Computed values

Calculations on Ni3Al (space group Fm-3m) with GGA-PBE yield a unit cell dimension a of 5.671 Å, a density of 7.397 g cm⁻³ and a mean NN distance of 2.455 Å. Experimentally, Ni3Al (L12, Pm-3m) has a density of 7.4 g/cm³. Calculations on ordered Hf₀.₂₅Ti₀.₇₅O₂ (space group C2/m, monoclinic) ([001] axis strained uniaxially by +1.5%) with GGA-PBE yield a unit cell dimension a of 9.297 Å, a length of lattice vector b of 6.067 Å, a c lattice constant of 4.778 Å, a density of 5.546 g cm⁻³, a mean NN distance of 1.974 Å and a minimum first-shell coordination distance d_min of Ti of 1.951 Å. Calculations on SiPCl (space group P1, triclinic) ([001] axis strained uniaxially by +0.8%) with r2SCAN+D3(BJ) yield a unit cell dimension a of 5.436 Å, a length of lattice vector b of 5.425 Å, a c lattice constant of 6.218 Å, a density of 1.984 g cm⁻³, a mean NN distance of 2.077 Å and a minimum first-shell coordination distance d_min of Si of 2.051 Å. With GGA-PBEsol, we obtain for Ga₂Y (space group P6/mmm, hexagonal) a unit cell dimension a of 4.160 Å, a c lattice constant of 4.042 Å, a density of 6.261 g cm⁻³ and a mean NN distance of 2.647 Å. As measured, Ga2Y (P6/mmm) has a = 4.211, c = 4.112 Å (diffraction). Calculations on Sc₂GeSiO₇ (space group Cm, monoclinic) (biaxial ε∥ = -3%, (001) plane) with GGA-PBEsol yield a unit cell dimension a of 6.283 Å, a length of lattice vector b of 8.354 Å, a c lattice constant of 4.947 Å, a density of 3.942 g cm⁻³, a mean NN distance of 1.747 Å and a minimum first-shell coordination distance d_min of Ge of 1.759 Å. Calculations on VTiHf₂N₄ (space group P2/m, monoclinic) (biaxial ε∥ = -0.8%, (001) plane) with GGA-PBE yield a unit cell dimension a of 5.276 Å, a length of lattice vector b of 3.106 Å, a c lattice constant of 5.440 Å, a density of 10.12 g cm⁻³, a mean NN distance of 2.175 Å and a minimum first-shell coordination distance d_min of Hf of 2.211 Å. Calculations on IrCoNi2Si4 (space group Pm) (+2.4% biaxial strain in the (001) plane) with GGA-PBEsol yield a unit cell dimension a of 5.373 Å, a length of lattice vector b of 3.322 Å, a c lattice constant of 5.677 Å, a density of 7.881 g cm⁻³, a mean NN distance of 2.306 Å and a minimum first-shell coordination distance d_min of Si of 2.256 Å. Calculations on AlGa₂N₃ (space group P3m1, trigonal) with GGA-PBEsol yield a unit cell dimension a of 3.152 Å, a c lattice constant of 7.719 Å, a density of 5.212 g cm⁻³, a mean NN distance of 1.918 Å, a minimum first-shell coordination distance d_min of N of 1.889 Å and a maximum first-shell N–neighbour separation r_max of 1.958 Å. Calculations on FeNiKAs₂ (space group I-4m2, tetragonal) with GGA-PBE yield a unit cell dimension a of 3.801 Å, a c lattice constant of 13.85 Å, a density of 5.037 g cm⁻³ and a mean NN distance of 2.548 Å. With r²SCAN, we obtain for Ta₅Ge₃ (space group I4/mcm, tetragonal) (biaxial ε∥ = -1%, (001) plane) a unit cell dimension a of 6.564 Å, a c lattice constant of 12.13 Å, a density of 14.27 g cm⁻³, a mean NN distance of 2.618 Å, a minimum first-shell coordination distance d_min of Ta of 2.552 Å and a maximum first-shell Ta–neighbour separation r_max of 3.142 Å. Measurements on unstrained Ta5Ge3 (α, tetragonal, I4/mcm) find a = 6.6, c = 12.01 Å. Calculations on B2 AlIr (space group Pm-3m, cubic) with GGA-PBE yield a unit cell dimension a of 3.016 Å, a density of 13.27 g cm⁻³ and a mean NN distance of 2.612 Å. In experiments on AlIr (Pm-3m), a = 2.983 Å (CsCl type) and the density is 13.709 g/cm³ (X-ray). With GGA-PBE, we obtain for La7Ni4B9 (space group C2/m) a unit cell dimension a of 12.31 Å, a length of lattice vector b of 5.502 Å, a c lattice constant of 12.01 Å and a cell angle beta (conventional cell) of 112.4 degrees. Calculations on Ti₂CN (space group P4/mmm, tetragonal) with GGA-PBE yield a unit cell dimension a of 3.032 Å, a c lattice constant of 4.290 Å, a density of 5.125 g cm⁻³ and a mean NN distance of 2.144 Å. With GGA-PBE, we obtain for Ni₇PtCo₂Fe₂ (space group Pmm2, orthorhombic) (biaxial ε∥ = +3%, (001) plane) a unit cell dimension a of 3.678 Å, a length of lattice vector b of 3.735 Å, a c lattice constant of 10.22 Å, a density of 9.883 g cm⁻³, a mean NN distance of 2.486 Å and a minimum first-shell coordination distance d_min of Co of 2.462 Å. Calculations on Sn₂In₄Au₃ (space group P-3m1, trigonal) ([0001] axis strained uniaxially by +2.25%) with r²SCAN yield a unit cell dimension a of 4.617 Å, a c lattice constant of 11.88 Å, a density of 9.750 g cm⁻³, a mean NN distance of 2.857 Å, a minimum first-shell coordination distance d_min of Sn of 2.879 Å and a maximum first-shell Sn–neighbour separation r_max of 2.912 Å. With r²SCAN, we obtain for brownmillerite barium indate a unit cell dimension a of 16.71 Å, a length of lattice vector b of 6.145 Å, a c lattice constant of 5.989 Å, a density of 6.311 g cm⁻³ and a mean NN distance of 2.218 Å. As measured, it has a = 16.754, b = 6.105, c = 5.973 Å (diffraction, on the paper's own axes).